Computed values

Within DFT-PBEsol, the (110) facet of Rb<sub>2</sub>Se<sub>3</sub> (space group Cmc2<sub>1</sub>, No. 36) (d<sub>slab</sub> = 6.2 Å) is found to have an electron affinity χ of 2.63 eV.
The (11-20) facet of wurtzite cadmium sulfide (space group P6<sub>3</sub>mc, No. 186) (d<sub>slab</sub> = 8.3 Å) was studied in PBE+D3, where its electron affinity χ equals 4.08 eV. Experimentally, CdS (P63mc) has an electron affinity of 4.8 eV (single crystal, photoemission).
The (100) facet of CdZn<sub>2</sub>S<sub>2</sub>Se (space group Imm2, No. 44) (d<sub>slab</sub> = 3.9 Å) was studied in AM05, where its electron affinity χ equals 3.09 eV.
Within optB88-vdW, the (010) facet of InGa<sub>4</sub>P<sub>5</sub> (space group Cm, No. 8) (d<sub>slab</sub> = 3.9 Å) is found to have an electron affinity χ of 3.91 eV.
Within DFT-PBEsol, the (11-20) facet of Pb<sub>2</sub>SSe (space group R-3m, No. 166) (d<sub>slab</sub> = 8.5 Å) is found to have an electron affinity χ of 3.53 eV.
Within RPBE, the (11-20) facet of rhombohedral perovskite lanthanum gallate (d<sub>slab</sub> = 5.6 Å) is found to have an electron affinity χ of 2.50 eV.
The (001) facet of LaNbO<sub>4</sub> (lanthanum niobate) (space group I4<sub>1</sub>/a, No. 88) (d<sub>slab</sub> = 5.9 Å) was studied in DFT-PBEsol, where its electron affinity χ equals 2.68 eV.
The (11-20) surface of Ga2Al2As3Sb (space group R3m) (6.2 Å film) was studied in DFT (LDA), where its electron affinity χ equals 4.91 eV.
Within AM05, the (110) surface of 3C-SiC (space group F-43m) (6.2 Å film, hydrogen-capped) is found to have an electron affinity χ of 2.67 eV.
Within DFT-PBEsol, the (010) surface of α-SnS (space group Pnma) (8.1 Å film) is found to have an electron affinity χ of 4.11 eV. In experiments on SnS (Pnma), the electron affinity is 3.65 eV (single crystal, 300 K, XPS and IPES).
A two-dimensional crystal of BiSb<sub>3</sub>Te<sub>3</sub>Se<sub>3</sub> was studied in DFT (LDA), where its electron affinity χ equals 5.04 eV.
Within DFT-PBEsol, neutral V<sub>Sn</sub> (site 1 of 2) in a sheet of Sn<sub>3</sub>PbO<sub>4</sub> (supercell size: 32 atoms) (remark: doubtful) is found to have an electron affinity χ of 4.99 eV.